First-principles data

[PBE+D3(BJ)] Hf3VS8 [P2/m], uniaxial strain ∥ [010]: -2%: net magnetic moment μ = 0.1 μ_B/atom
[MACE-MPA-0 (machine-learned potential)] antifluorite dirhodium phosphide, in the Rh2As lattice: shear modulus (VRH average) = 66.98 GPa, Young's modulus E in the Hill approximation = 173.7 GPa, elastic stiffness coefficient c11 = 305.0 GPa, elastic stiffness coefficient c12 = 61.13 GPa, elastic stiffness coefficient c44 = 43.80 GPa, Poisson's ratio (Voigt–Reuss–Hill average) = 0.297
[PBE+D4] Ba4As3 [I-43d], -3% uniaxial strain along [001]: D(E) averaged from about 0.4 eV below to about 0.4 eV above EF = 0.650 states/eV per atom, energy difference ΔE with respect to the unstrained lattice = 5.968 meV per atom, uniaxial tensile stress (negative in compression) = -1.841 GPa
[DFT (PBEsol)] cobalt digermanide [I4/mmm]: volume per atom = 14 Å³/atom
[DFT (PBEsol)] CoPtCu [P3m1] (remark: not the ground state): volume per atom = 13 Å³/atom
[DFT (PBEsol)] BaPtZnGa [R3m]: density ρ = 8.103 g/cm^3, avg. NN distance rNN = 2.740 angstrom, a-axis length = 4.410 angstrom, unit-cell edge length c = 17.06 angstrom, mean bond length between the Ba site and its 11 nearest neighbours = 3.482 angstrom
[PBE+U] K2Co2Nb4O13 [C2/m]: formation enthalpy = -2.6 eV per atom
[hybrid DFT (HSE06)] HfSSe, two-dimensional crystal (remark: doubtful): electron affinity χ = 4.7 eV
[DFT (PBE)] K2MgZrO4 [F-43m] (remark: doubtful): directional harmonic mean hole mass ⟨1/mh*⟩⁻¹ = 2.645 m_0
[DFT (r2SCAN)] MgIr2Al [Fm-3m], in the MgIr2Si lattice: D(E) averaged from about 0.2 eV below to about 0.2 eV above EF = 0.241 states/eV per atom, average Fermi velocity = 10.68 10⁵ m/s
[PET-OMat-S (machine-learned potential)] tungstic oxide [Pbca], uniaxial strain ∥ [001]: -1% (remark: doubtful): energy difference ΔE with respect to the unstrained lattice = 2.425 meV per atom, uniaxial tensile stress (negative in compression) = -5.339 GPa
[MACE-MPA-0 (machine-learned potential)] LuNbO4 [P21]: B0 = 179 GPa
[r2SCAN+D3(BJ)] Al2Ge4O11 [P-1], uniaxial strain ∥ [010]: +1%: a-axis length = 5.271 angstrom, lattice parameter b = 5.352 angstrom, unit-cell edge length c = 9.425 angstrom, density ρ = 3.765 g/cm^3, avg. NN distance rNN = 1.738 angstrom, minimum first-shell coordination distance d_min of O = 1.691 angstrom
[hybrid DFT (HSE06)] SnO [P63mc]: calculated lowest direct bandgap = 1.839 eV; vs expt.: SnO (P4/nmm): smallest direct gap = 2.27 eV
[HSE06@PBE] Pb2AsNbO6 [Amm2]: calculated VBM–CBM gap = 2.5 eV
[DFT (PBE)] ordered Si0.5Ge0.25Sn0.25 [Pm], +4.5% biaxial strain parallel to (010): longest Si–neighbour distance in the first coordination sphere = 2.764 angstrom, εzz (z normal to the (010) plane) = -2.054 %
[PET-OMat-S (machine-learned potential)] lithium tetrathiophosphate [I-42m]: lowest optical-branch frequency at the BZ center (negative for an imaginary mode) = 103.4 1/cm
[DFT (PBE)] ZrGeO4 [P21]: static dielectric constant ε0 = 22
[DFT (PBEsol)] ThZr2O6 [C2/m]: shear modulus (VRH average) = 56.34 GPa, Young's modulus E in the Hill approximation = 149.1 GPa, Poisson's ratio (Voigt–Reuss–Hill average) = 0.323, longitudinal wave velocity of the polycrystalline aggregate = 5.754 km s⁻¹, transverse elastic wave velocity in the polycrystal = 2.939 km s⁻¹
[PBE+D3(BJ)] Bi2Te3 [R-3m]: shear modulus (VRH average) = 23.60 GPa, Young's modulus E in the Hill approximation = 58.75 GPa, elastic stiffness coefficient c11 = 75.05 GPa, elastic stiffness coefficient c12 = 18.29 GPa, elastic stiffness coefficient c13 = 27.61 GPa; vs expt.: shear modulus = 18 GPa (polycrystal, 300 K, resonant ultrasound), Young's modulus = 32 GPa, C11 = 68.47 GPa (single crystal, 300 K, sound velocity), C12 = 21.77 GPa (single crystal, 300 K), C13 = 27.04 GPa (single crystal, 300 K)
[MACE-MPA-0 (machine-learned potential)] NaLaZr2O6 [Amm2]: lowest optical-branch frequency at the BZ center (negative for an imaginary mode) = -60.95 1/cm
[LAK] Sc2InAlN4 [Cmmm], +1% uniaxial strain along [100] (remark: doubtful): CBM effective mass = 0.37 m_0
[DFT (r2SCAN)] TaNbTe2Se2, two-dimensional crystal: D(E) averaged from about 0.2 eV below to about 0.2 eV above EF = 0.636 states/eV per atom
[revTPSS] manganese bismuthide [P63/mmc]: D(E) averaged from about 0.2 eV below to about 0.2 eV above EF = 0.447 states/eV per atom, average Fermi velocity = 5.888 10⁵ m/s, spin polarization near the Fermi level = 5.17 %, largest atomic spin magnetic moment = 3.495 μ_B; vs expt.: ordered moment = 4 μB (low-temperature phase, NiAs type, for Mn, 10 K, neutron diffraction)